## Ni3InGeS2 (R-3m)
r2SCAN results
volume per atom: 15.0 Å³ per atom

## Y2CI2 (R-3m)
HSE06+D3 results
volume per atom: 25.5 Å³ per atom

## YMn3O5 (yttrium manganese oxide) (P63/mmc)
r2SCAN results
volume per atom: 12.8 Å³ per atom

## Ca8Ge11MoO32 (C2)
r2SCAN results
volume per atom: 11.8 Å³ per atom

## beta-SbO2 (C2/c)
r²SCAN+rVV10 results
volume per atom: 12.7 Å³ per atom
measured: volume 12.66 Å³/atom (diffraction)

## BiRuS (bismuth ruthenium sulfide) (P213)
r2SCAN results
volume per atom: 19.4 Å³ per atom

## Ba4GeTe2 (I-42d)
r²SCAN+rVV10 results
volume per atom: 39.3 Å³ per atom

## Ba4Ta2O9 (barium tantalum oxide) (P321)
r2SCAN results
volume per atom: 17.3 Å³ per atom
measured: Ba4Ta2O9 (P63/m): volume 17.83 Å³/atom (diffraction)

## Ba4Zr2Nb10O17F2 (I4/mmm)
r2SCAN results
volume per atom: 14.2 Å³ per atom

## Ag4MgCd8In3Se15I (Pm)
HSEsol results
volume per atom: 27.9 Å³ per atom

## ScAl2BO6 (Pnma)
r2SCAN results
volume per atom: 9.1 Å³ per atom

## AuI (Cmcm)
rev-vdW-DF2 results
volume per atom: 30.9 Å³ per atom
measured: AuI (P42/ncm): volume 32.48 Å³/atom (diffraction)

## Cu3Sn (P-3m1)
r²SCAN+rVV10 results
volume per atom: 16.2 Å³ per atom
measured: Cu3Sn (Cmcm): volume 14.29 Å³/atom (293 K, diffraction)

## Sc2Ti2N3 (scandium titanium nitride) (C2/m)
r2SCAN results
volume per atom: 11.9 Å³ per atom

## Hf7Ta9N24 (R-3)
r2SCAN results
volume per atom: 12.1 Å³ per atom

## Zr6Al2O (zirconium aluminum oxide) (Fm-3m)
r2SCAN results
volume per atom: 19.2 Å³ per atom

## Pb2O3 (lead oxide) (R3c)
r²SCAN+rVV10 results
volume per atom: 15.1 Å³ per atom
measured: Pb2O3 (P21/c): volume 15.28 Å³/atom (diffraction)

## NaS2 (P2/c)
r²SCAN+rVV10 results
volume per atom: 24.6 Å³ per atom
measured: NaS2 (I-42d): volume 22.62 Å³/atom (diffraction)

## PbHg2Sc3Hf3N5 (R3m)
PBEsol results
volume per atom: 14.8 Å³ per atom

## Na2Dy8Ge6O24(O2) (P-3)
r2SCAN results
volume per atom: 12.7 Å³ per atom

## Y3CuSiS7 (P63)
r2SCAN results
volume per atom: 20.1 Å³ per atom

## In (Pmmm)
r²SCAN+rVV10 results
volume per atom: 26.9 Å³ per atom
measured: In (I4/mmm): volume 25.49 Å³/atom (diffraction)

## PbTcO3 (lead technetium oxide) (I4/mcm)
r2SCAN results
volume per atom: 12.6 Å³ per atom

## Ni7Si (nickel silicide) (P4/mmm)
r2SCAN results
volume per atom: 10.5 Å³ per atom